First-principles data

Q: What does r2SCAN+rVV10 give for Hg1 In1 Te4 Tl1 [I-4]?
A: The cell volume per atom is 35.4 Å^3/atom.

Q: What does r2SCAN+rVV10 give for Ca2 Li1 Mg2 S6 Y1 [C2/m]?
A: The cell volume per atom is 20.0 Å^3/atom.

Task: estimate the hybrid DFT (HSE06) result for B1 Ba1 N1 O1 [P2_1/c].
Answer: cell volume per atom 14.9 Å^3/atom

Q: What does r2SCAN+rVV10 give for Al3 In4 Mg1 N12 Sb1 Sn1 Zn2 [P1]?
A: The cell volume per atom is 13.1 Å^3/atom.

Task: estimate the DFT (r2SCAN) result for Be1 Ni1 [Cmcm].
Answer: cell volume per atom 8.8 Å^3/atom

Task: estimate the hybrid DFT (HSE06) result for CsLaTa2O7 [Pmc21].
Answer: cell volume per atom 15.8 Å^3/atom

Task: estimate the DFT (r2SCAN) result for Ag4 Al3 Cr1 Mg8 Te16 [P-4m2].
Answer: cell volume per atom 32.3 Å^3/atom

Task: estimate the r2SCAN+rVV10 result for Ba19 Se21 [C2/m].
Answer: cell volume per atom 35.7 Å^3/atom

Task: estimate the DFT (r2SCAN) result for Au1 Rh1 Sn3 [R3m].
Answer: cell volume per atom 22.6 Å^3/atom

Task: estimate the DFT (LDA) result for Pb1 Te3 W1 [P-1].
Answer: cell volume per atom 27.6 Å^3/atom

Task: estimate the DFT (r2SCAN) result for Fe1 Ge2 Sr1 [P2_1/m].
Answer: cell volume per atom 20.9 Å^3/atom

Q: What does DFT (r2SCAN) give for Mo2 N6 Nb3 Sc1 [P-6]?
A: The cell volume per atom is 10.6 Å^3/atom.

Q: What does DFT (r2SCAN) give for Mo6 Nd1 O2 S6 [R-3]?
A: The cell volume per atom is 17.2 Å^3/atom.

Q: What does DFT (r2SCAN) give for Fe1 N2 Ti1 [Pnma]?
A: The cell volume per atom is 10.9 Å^3/atom.

Task: estimate the DFT (PBEsol) result for B4 Ga1 In1 Ti3 [Pmn2_1].
Answer: cell volume per atom 11.9 Å^3/atom

Task: estimate the hybrid DFT (HSE06) result for Hg1 O4 S1 [Pmn2_1].
Answer: cell volume per atom 13.2 Å^3/atom
In experiments on it, the volume is 12.65 Å³/atom (diffraction).